DFT-PBEsol gives Ge3SSeTe [#8] a formation energy of -0.20 eV/atom.
DFT-PBE predicts that a neutral Sc-site vacancy (V_Sc) in perovskite-type ScRh3B (simulation box of 40 atoms) has a mean outward shift of the defect site's first shell of neighbours of 0.033 Å and a largest shift of a host atom of 0.033 Å.
DFT-r2SCAN gives Ta4NbWC2N4 [#44] (remark: doubtful: it includes the strain energy of another functional's geometry) a formation energy of -0.98 eV/atom.
DFT-PBEsol predicts that a neutral La-site vacancy (V_La) in lanthanum oxyselenide [#164] (simulation box of 30 atoms) has a theoretical widest gap near the Fermi level of 2.227 eV and a theoretical gap between filled and empty levels of 0.000 eV.
DFT-PBEsol gives the Hf4ZrN5(010) surface [#71] (6.8 Å thick film) (remark: doubtful: it includes the strain energy of another functional's geometry) a surface energy of 1.80 J/m2.
r²SCAN+D3(BJ)-ATM predicts that a F-for-O substitution (F_O) (5-fold site) in Ti4O5 [#87] (site fraction 1/20) (remark: doubtful: it includes the strain energy of another functional's geometry) has a substitution energy of 1.38 eV.
DFT-PBEsol predicts that the (001) surface of delta′-Ti2N [I41/amd] (8.8 Å film) has a density of states within about 0.2 eV of the Fermi level of 0.556 states/eV per atom.
DFT-PBEsol predicts that a F-for-O substitution (F_O) (site 5 of 8) in HfTi3O8 [#6] (site fraction 1/16) has a lattice constant a of 6.044 Å, a lattice constant b of 3.823 Å, a lattice constant c of 9.187 Å, a mean distance from the doped site to its 3 nearest neighbours of 2.205 Å and a change in volume per atom of 1.517 %.
revPBE+D3 predicts that Mg3Sn [#65] has a density of states within about 0.4 eV of the Fermi level of 0.406 states/eV per atom.
DFT-PBEsol predicts that a freestanding sheet of yttrium oxyiodide has an electron affinity of 2.79 eV.
PET-OMat-S (machine-learned potential) predicts that a neutral In-site vacancy (V_In) (site 5 of 6) in In4As3Sb [#8] (32-atom cell, μ_i = μ_i(pure element)) has a formation energy of 2.50 eV.
DFT-PBEsol gives a freestanding sheet of MoTeSe a work function of 4.70 eV.
PET-MAD-S 1.6 (machine-learned potential) gives the WGeSi(110) surface [#107] (11.6 Å thick film) a surface energy of 1.73 J/m2.
DFT-PBEsol predicts that MgZn2CdO4 [#6] has a bulk modulus of 114 GPa.
DFT-PBEsol gives Sn3Si5 [#38] a formation energy of 0.15 eV/atom.
PW91 predicts that a neutral H interstitial defect (H_i) in CdZnSe2 [#115] (32-atom cell, μ_i = μ_i(pure element)) (remark: doubtful: it includes the strain energy of another functional's geometry) has a formation energy of 2.63 eV.
DFT-r2SCAN gives HfZrSn2O8 [#25] a mean electron effective mass of 0.82 m_e.
DFT-PBEsol predicts that a neutral H interstitial defect (H_i) in Ge3Sn3N8 [#5] (simulation box of 28 atoms) has a largest shift of a host atom of 0.162 Å.
PBE+SOC gives RuIr [#123] (remark: doubtful) a density of states within about 0.4 eV of the Fermi level of 0.990 states/eV per atom.
DFT-PBEsol gives a (11-20) surface slab of TlPb (approx. thickness: 10 Å, orientation: {110} (parent cubic basis), substitution: In for outermost Pb) a work function of 3.88 eV.
rev-vdW-DF2 gives a sheet of PbBr2 [Pnma] (2 layers) an electron affinity of 4.48 eV.
DFT (LDA) gives Al2PAs [#160] a theoretical smallest direct gap of 1.971 eV.
DFT-PBEsol predicts that a neutral O interstitial defect (O_i) in L12 Fe3Ni (simulation box of 32 atoms) has a largest shift of a host atom of 0.142 Å.
PBE+D3(BJ) gives a sheet of VSn2S6 [C2/m] (1 layer) a work function of 6.00 eV.
SevenNet-0 (machine-learned potential) predicts that Y2Sc6AlInN10 [#6] has a volume of 12.0 Å³/atom.
DFT-r2SCAN gives the RuPd2NiGe2(001) surface [#115] (12.8 Å thick film) (remark: doubtful: it includes the strain energy of another functional's geometry) a surface energy of 1.30 J/m2.
SevenNet-l3i5+D3(BJ) (machine-learned potential) gives Bi4SeS5 [Pm] a formation energy of -0.46 eV/atom.
LAK predicts that the BiSbSeTe2(010) surface [#8] (6.4 Å thick film) has an electron affinity of 4.33 eV.
RPBE+D3 gives the Al2GaP2As(010) surface [#44] (7.9 Å thick film) an electron affinity of 3.96 eV.
DFT-r2SCAN gives a freestanding sheet of Sn2S3Se [#12] (2-layer) an electron affinity of 5.12 eV.
PBE0+D4 predicts that a Bi-for-As substitution (Bi_As) (site 2 of 3) in Ga5P2As3 [#160] (site fraction 1/12) has a theoretical widest gap near the Fermi level of 1.915 eV and a theoretical gap between filled and empty levels of 1.915 eV. In experiments on undoped GaAs0.6P0.4 (alloy, F-43m), the band gap is 1.91 eV (300 K).
PET-OMAD-S (machine-learned potential) predicts that the CuAl2-type Zr2Ni(101) surface (6.1 Å thick film) has a surface energy of 1.82 J/m2.